1. RbTl2SbF6 (space group P1): r²SCAN+rVV10 ΔEf -2.4 eV atom⁻¹
2. LiCr15O16 (space group Pmmm, No. 47): r²SCAN+U ΔEf -1.9 eV atom⁻¹
3. CeIr3Si2 (space group Imma, No. 74): PBE average volume per atom 17 Å³/atom; vs measured: volume = 16.33 Å³/atom (diffraction)
4. Rb2FeCl6 (space group Fm-3m, No. 225): r²SCAN+U+rVV10 ΔEf -1.5 eV atom⁻¹
5. NdMnCuGe2 (space group I-4m2, No. 119): r²SCAN (remark: 4f moments left out) net magnetization 0.8 μ_B/atom
6. Ni2MnSi (space group Pmmn, No. 59): r²SCAN K0 187 GPa
7. V3Ni3BeSi2 (space group P-62m): r²SCAN net magnetization 0.1 μ_B/atom
8. RbY2SbO5 (space group Fmmm): r²SCAN average volume per atom 17 Å³/atom
9. RbCaAs (space group Pnma, No. 62): r²SCAN+rVV10 average volume per atom 31 Å³/atom
10. strontium lanthanum gallate (space group I4mm, No. 107): r²SCAN ΔEf -3.0 eV atom⁻¹
11. NaSbO3 (space group Fd-3m), ion: Na, by: vacancy: the learned potential PET-MAD (on structures that it relaxed and DFT didn't) MLIP energy barrier for sodium migration via the vacancy mechanism 0.70 eV, MLIP migration energy for three-dimensional vacancy-mediated Na diffusion 0.70 eV
12. MnCoSb (space group R-3m, No. 166): r²SCAN net magnetization 1.4 μ_B/atom; vs measured: MnCoSb (Fm-3m superstructure of C1b): saturation moment per atom = 1.27 μB (stoichiometric bulk sample)
13. potassium bisulfate (space group P212121, No. 19): G0W0 with the Bethe-Salpeter equation (from r²SCAN) calculated optical gap E_opt from G_0W_0 plus the Bethe-Salpeter equation 8.31 eV, lowest direct excitonic transition energy from G₀W₀ and the Bethe–Salpeter equation 8.35 eV, calculated binding energy of the exciton associated with the optical gap 1.44 eV
14. gold(I) bromide (space group P42/ncm, No. 138): r²SCAN+D4 density ρ 8.24 g/cm3, energy above the convex hull of competing phases -4 meV/atom; vs measured: AuBr (phase not stated): density = 7.9 g/cm³
15. CoNi7H (space group F-43m, No. 216), double counting: fixed, kelvin: 600: PBEsol+DMFT at 600 K with a fixed double counting, paramagnetic DMFT gap in the paramagnetic phase 0.0 eV, mass renormalisation factor within DMFT 2.8, Sommerfeld coefficient γ per formula unit from DMFT 183.9 mJ/(mol K²), largest long-lived local moment along one axis in paramagnetic DMFT 1.5 μB, maximum root-mean-square z component of the instantaneous local moment in DMFT 1.83 μB
16. SrIr2O6 (space group P21/m, No. 11): PBE density ρ 7.66 g/cm3, energy above the convex hull of competing phases -3 meV/atom, cohesive energy of the solid 5.14 eV atom⁻¹, density of states at the Fermi level 0.57 per eV per atom